{"compound": "trigonal PbGe2SnTe5", "space_group": "P3m1", "system": "+2% (0001) biaxial strain", "method": "rev-vdW-DF2", "lattice strain Δd/d_0 of the (0001) planes [%]": -2.830}
{"compound": "cubic strontium titanium oxide", "method": "DFT (PBE)", "atomic volume [Å^3/atom]": 12, "measured": "volume 11.91 Å³/atom (diffraction)"}
{"compound": "monoclinic Cd6S5Se", "space_group": "Cm", "system": "+3% biaxial strain in (001), no Poisson relaxation", "method": "DFT (PBEsol)", "average distance from each atom to its closest neighbor [Å]": 2.580, "shortest bond length from Se to its first coordination sphere [Å]": 2.656, "largest Se–ligand distance in the first coordination shell [Å]": 2.680}
{"compound": "tetragonal BaAl2PbO6", "space_group": "P4/mmm", "method": "DFT (PBE)", "remark": "doubtful: it includes the strain energy of another functional's geometry", "E_form [eV atom⁻¹]": -2.1}
{"compound": "LuCoMnO4", "space_group": "R3m", "system": "-1.5% biaxial strain in the (0001) plane", "method": "WC", "remark": "doubtful", "average DOS within approximately ±0.2 eV of the Fermi level [states/eV per atom]": 0.296, "spin polarisation near the Fermi level [%]": -76.47}
{"compound": "wurtzite GaAs", "space_group": "P63mc", "method": "rev-vdW-DF2", "remark": "doubtful: the gap is so narrow that the bands may be inverted", "hole eff. mass (directional harmonic avg.) [m₀]": 0.050, "measured": "GaAs (zincblende, F-43m): hole mass 0.45 m_e"}
{"compound": "trigonal elemental selenium (Se)", "space_group": "P3221", "system": "at p = 4.5 GPa", "method": "DFT (PBEsol)", "calculated density [g/cm3]": 6.118, "average distance from each atom to its closest neighbor [Å]": 2.467, "min. NN distance for Se [Å]": 2.467, "measured": "Se (phase not stated) at ambient pressure: density 4.79 g/cm³ (given as specific gravity)"}
{"compound": "orthorhombic Co3Ni2Si10", "space_group": "Immm", "method": "DFT (PBE)", "average DOS within approximately ±0.4 eV of the Fermi level [states/eV per atom]": 0.223}
{"compound": "orthorhombic ZrSi2O6", "space_group": "C222", "system": "at p = 6 GPa", "method": "DFT (PBEsol)", "remark": "doubtful", "hole eff. mass (directional harmonic avg.) [m₀]": 1.781}
{"compound": "hexagonal Ga2AlN3", "space_group": "P63mc", "method": "DFT (PBEsol)", "hole eff. mass (directional harmonic avg.) [m₀]": 0.587}
{"compound": "trigonal Cu2InGaO4", "space_group": "P-3m1", "method": "DFT-LDA", "theoretical bandgap energy [eV]": 0.5}
{"compound": "trigonal Ge3Si", "space_group": "P3m1", "system": "[0001] axis strained uniaxially by -0.5%", "method": "PET-MAD-S 1.6 (machine-learned potential)", "remark": "without LO-TO splitting", "highest phonon wavenumber at q = 0 (without LO–TO splitting) [cm-1]": 395}
{"compound": "rhombohedral Mg2SnSiO6", "space_group": "R3", "system": "[0001] axis strained uniaxially by +3%", "method": "DFT-LDA", "m_e* [m₀]": 0.36}
{"compound": "β-GaS", "space_group": "P63/mmc", "system": "+0.75% uniaxial strain along [1-100]", "method": "PET-OMAD-S+D3(BJ) (machine-learned potential)", "strain energy [meV/atom]": 0.413, "uniaxial stress (tension positive) [GPa]": 0.871}
{"compound": "tetragonal Cu4BN2Cl", "space_group": "P4/mmm", "method": "PET-OMAD-S (machine-learned potential)", "elastic modulus C11 [GPa]": 147.8, "elastic modulus C12 [GPa]": 106.4, "elastic modulus C13 [GPa]": 91.38, "elastic modulus C33 [GPa]": 170.0, "elastic modulus C44 [GPa]": -24.23}
{"compound": "rhombohedral magnesium metasilicate (MgSiO3)", "space_group": "R3c", "method": "DFT (PBEsol)", "m_e* [m₀]": 0.42}
{"compound": "face-centered cubic cobalt metal", "system": "ferromagnetically ordered", "method": "rSCAN", "net magnetization [Bohr magnetons per atom]": 1.9, "measured": "Co (fcc, Fm-3m): saturation moment per atom 1.75 μB (0 K)"}
{"compound": "monoclinic HfZrNb2Se8", "space_group": "P2/m", "method": "BLYP", "remark": "doubtful: it includes the strain energy of another functional's geometry", "E_form [eV atom⁻¹]": -0.6}
{"compound": "trigonal Al8Te2Se3S3", "space_group": "P3m1", "method": "PBE+D3(BJ)", "minimum optical phonon frequency ω_min at the Γ point (imaginary modes negative) [cm-1]": 15.65}
{"compound": "orthorhombic Sc6GaN7", "space_group": "Immm", "system": "constrained to the Sc6InN7 lattice", "method": "DFT (PBE)", "average distance from each atom to its closest neighbor [Å]": 2.259, "average distance from the Ga site to its 6 nearest neighbors [Å]": 2.249}
{"compound": "monoclinic titanium trisulphide (TiS3)", "space_group": "P21/m", "system": "+1.5% biaxial strain in (001), no Poisson relaxation", "method": "PBE+D3(BJ)", "remark": "doubtful", "hole eff. mass (directional harmonic avg.) [m₀]": 0.700, "measured": "unstrained TiS3 (P21/m): hole mass 0.37 m_e (along a, nano-ARPES)"}
{"compound": "cubic BaSnHfTiO6", "space_group": "F-43m", "method": "DFT (PBE)", "atomic volume [Å^3/atom]": 14}
{"compound": "trigonal Mg3S2Se", "space_group": "P3m1", "method": "DFT (PBEsol)", "E_form [eV atom⁻¹]": -1.3}
{"compound": "sarcopside-type Ni3P2O8", "system": "[010] axis strained uniaxially by +1%", "method": "DFT (PBEsol)", "unit-cell edge length a [Å]": 5.757, "b lattice parameter [Å]": 4.710, "c [Å]": 10.03, "calculated density [g/cm3]": 4.471, "average distance from each atom to its closest neighbor [Å]": 1.661, "shortest bond length from Ni to its first coordination sphere [Å]": 1.988, "measured": "Ni3P2O8 (P21/c): a = 5.831, b = 4.698, c = 10.11 Å (powder X-ray Rietveld refinement, on the paper's own axes)"}